First-principles data

Calculations on Ta2NbC3 in P-6m2 (on the lattice of Ta2NbN3) with DFT-PBE yield an average nearest-neighbour interatomic distance of 2.235 Å and a mean distance between the carbon site and the 6 closest atoms of 2.235 Å.

Calculations on M'-dysprosium tantalate (+2% equibiaxial strain in (010)) with DFT-PBEsol yield a largest local spin magnetic moment μ_spin of 4.842 μB, a strain energy of 9.449 meV atom⁻¹ and an average in-plane normal stress (+ tensile, − compressive) of 6.259 GPa.

Calculations on SrMn2O4 in C2/c (+1.5% uniaxial strain along [100]) with DFT-PBE yield a lattice constant a of 8.625 Å, a unit cell dimension b of 9.830 Å, a length of lattice vector c of 6.057 Å, a crystallographic density D_x of 4.864 g/cm^3, an average nearest-neighbour interatomic distance of 1.983 Å and a shortest Mn–neighbor distance in the first coordination shell of 1.886 Å.

Calculations on tetragonal AsGa₃Sb₂ in I4̄m2 (in the unit cell of In₃AsSb₂) with PET-MAD-S 1.6 (machine-learned potential) (remark: without LO-TO splitting) yield a highest-frequency Γ mode without LO–TO splitting of 199 cm-1.

With PBE+D3(BJ), we obtain for trigonal Mo₃S₄Se₄W in P3m1 (-1% equibiaxial strain in (0001)) a calculated smallest valence-to-conduction band gap at the same k-point of 1.162 eV.

With MACE-MPA-0+D3(BJ) (machine-learned potential), we obtain for hexagonal CsBr (cesium bromide) in P6₃/mmc a volume of 59 A^3/atom.

When Ta2O5 (phase not stated) is measured, the band gap is 4.0 eV (approximate). Calculations on orthorhombic Ta₂O₅ (tantalum pentoxide) in Pbam with HSE06@PBE yield a calculated E_gap of 4.8 eV.

Calculations on orthorhombic Ge₆Ti₉Zr in Amm2 (under 9 GPa) with DFT-PBEsol yield a D(E) averaged from about 0.4 eV below to about 0.4 eV above E_F of 0.666 states/eV per atom.

In the lab, Ru (P63/mmc) at ambient pressure shows a = 2.7, c = 4.27 Å. In the lab, Ru (hexagonal close packed, P63/mmc) at ambient pressure shows a density of 12.2 g/cm³. With DFT-PBEsol, we obtain for Ru (ruthenium) (under 8 GPa) a lattice constant a of 2.672 Å, a length of lattice vector c of 4.215 Å, a crystallographic density D_x of 12.88 g/cm^3, an average nearest-neighbour interatomic distance of 2.611 Å, a shortest Ru–neighbor distance in the first coordination shell of 2.611 Å and a longest Ru–neighbour distance in the first coordination sphere of 2.672 Å.

With DFT-PBEsol, we obtain for monoclinic Ni₂PdPt in Cm (ferromagnetic (100) planes stacked antiferromagnetically) (remark: doubtful) a largest local spin magnetic moment μ_spin of 0.280 μB.

Calculations on tetragonal NbO₄V in I4̄m2 with DFT-PBEsol yield a crystallographic density D_x of 4.812 g/cm^3, an average nearest-neighbour interatomic distance of 1.969 Å, a lattice constant a of 3.857 Å, a length of lattice vector c of 9.641 Å and a minimum pair distance r_min around V sites of 1.971 Å.

With MACE-MPA-0 (machine-learned potential), we obtain for monoclinic LiNiO₂ (lithium nickel oxide) in C2/m (+4.5% equibiaxial strain in (100)) a volume of 9 A^3/atom.

Calculations on tetragonal Ba₂O₆PbZr in P4/mmm with DFT (LDA) yield a volume of 15 A^3/atom.

Calculations on monoclinic GeNi₄Si₃ in Pm (uniaxial strain ∥ [010]: +2%) with DFT-r2SCAN yield a D(E) averaged from about 0.2 eV below to about 0.2 eV above E_F of 0.244 states/eV per atom.

Calculations on Ca3MnO4 in C2/m (-0.5% biaxial strain in the (010) plane) with DFT-PBEsol yield a lattice constant a of 10.87 Å, a unit cell dimension b of 3.332 Å, a length of lattice vector c of 5.713 Å, a crystallographic density D_x of 3.894 g/cm^3, an average nearest-neighbour interatomic distance of 2.302 Å and a shortest O–neighbor distance in the first coordination shell of 2.283 Å.

With DFT-PBEsol, we obtain for orthorhombic AgK₂Se₄V in Fddd a longest V–neighbour distance in the first coordination sphere of 2.303 Å.

Calculations on cubic BaSrTi₂O₆ (BST50) in Fm3̄m (-1.5% equibiaxial strain in (001)) with PET-OMAD-S (machine-learned potential) yield a strain energy of 6.198 meV atom⁻¹ and an average in-plane normal stress (+ tensile, − compressive) of -5.604 GPa.

With PBE+D3, we obtain for orthorhombic H₂LiN in Fddd (remark: doubtful: it includes the strain energy of another functional's geometry) a structural energy difference relative to the I4̄ form of -1.71 meV atom⁻¹.

Calculations on rhombohedral As₃Bi₂Ga₃In₂ in R3m with MS2 yield a D(E) averaged from about 0.2 eV below to about 0.2 eV above E_F of 0.152 states/eV per atom.

Calculations on KLiNb2O6 in R3m (+1.6% biaxial strain in the (0001) plane) with DFT-r2SCAN (remark: doubtful) yield a length of lattice vector c of 16.18 Å.

With DFT-PBE, we obtain for PtGe3Se3Te in P4/mmm (remark: doubtful: it includes the strain energy of another functional's geometry) a formation energy of -0.1 eV per atom.

Calculations on trigonal Mg₂S₃SeZn₂ in P3m1 with DFT-PBEsol yield a hole eff. mass (directional harmonic avg.) of 0.410 m_0.

With DFT-PBE, we obtain for rhombohedral C₂HfP₃Zr₄ in R3̄m a crystallographic density D_x of 6.792 g/cm^3, an average nearest-neighbour interatomic distance of 2.472 Å, a lattice constant a of 3.522 Å, a length of lattice vector c of 45.08 Å and a mean distance between the phosphorus site and the 6 closest atoms of 2.630 Å.

Calculations on NiCoCu4Al6 in P2/m with DFT (LDA) yield a volume of 13 A^3/atom.

Calculations on ThCr2Si2 in I4/mmm (+2% biaxial strain in the (001) plane) with DFT-PBEsol yield a volume of 17 A^3/atom.

Calculations on orthorhombic I₃InTl₂ in Cmmm with DFT (LDA) (remark: doubtful: it includes the strain energy of another functional's geometry) yield a formation energy of -0.7 eV per atom.

Calculations on monoclinic HgSSe₂TeZn₃ in Pm with DFT-PBE yield a formation energy of -0.5 eV per atom.

Calculations on trigonal AlB₂N₂P in P3m1 with DFT-PBEsol (remark: doubtful) yield a hole eff. mass (directional harmonic avg.) of 0.372 m_0.

Experimentally, Ta (Im-3m) at ambient pressure has a volume of 18.01 Å³/atom (diffraction). With r2SCAN+rVV10, we obtain for body-centered cubic tantalum (under 5 GPa) a volume of 18 A^3/atom.

With DFT-PBEsol, we obtain for a 2D sheet of MoSSe (both in-plane lattice constants changed by +1%) an electron affinity of 4.1 eV.

With MACE-MPA-0 (machine-learned potential), we obtain for trigonal AlAs₃GaIn in P3m1 (-4.5% equibiaxial strain in (0001)) a strain energy of 46.26 meV atom⁻¹ and an average in-plane normal stress (+ tensile, − compressive) of -6.823 GPa.

Calculations on hcp magnesium with DFT (LDA) yield a ρ_0 × λ (∥ c) of 8.659 10⁻¹⁶ Ω m².